Computed values

Y2TiSi2 (P4/mbm) / r²SCAN / volume: 21.3 Å³/atom
Ba3Pt2Ga9 (Immm) / r²SCAN / volume: 22.8 Å³/atom
CsCoCrF6 (C2/m) / r2SCAN+U / volume: 15.5 Å³/atom
rubidium trifluorocadmate (R-3c) / r²SCAN / volume: 17.1 Å³/atom
Ag3CrS4 (Pmn21) / r²SCAN / volume: 21.7 Å³/atom
TmCuAl (P-62m) / r²SCAN / volume: 18.2 Å³/atom
AgCoSe4 (P2/m) / r²SCAN / volume: 20.7 Å³/atom
La3IrAs (Cmcm) / r2SCAN+rVV10 / volume: 29.2 Å³/atom
SrNi3Sn2 (P63/mmc) / r²SCAN / volume: 19.5 Å³/atom
Sc5In2Al (I4/mmm) / r²SCAN / volume: 22.2 Å³/atom
Ca2Pd2Pt4P (I4/mmm) / r²SCAN / volume: 17.4 Å³/atom
La(SO4)Br (C2/m) / r²SCAN / volume: 17.3 Å³/atom
Y6Au2C (P21/c) / r²SCAN / volume: 25.5 Å³/atom
Bi4Cu3V2O14 (P-1) / r²SCAN / volume: 13.4 Å³/atom; vs measured: volume 13.40 Å³/atom (293 K, diffraction)
Li4GeV2SiO10 (P-4m2) / r2SCAN+U / volume: 10.3 Å³/atom
CrNpMoO6 (P-31c) / r2SCAN+U / volume: 11.8 Å³/atom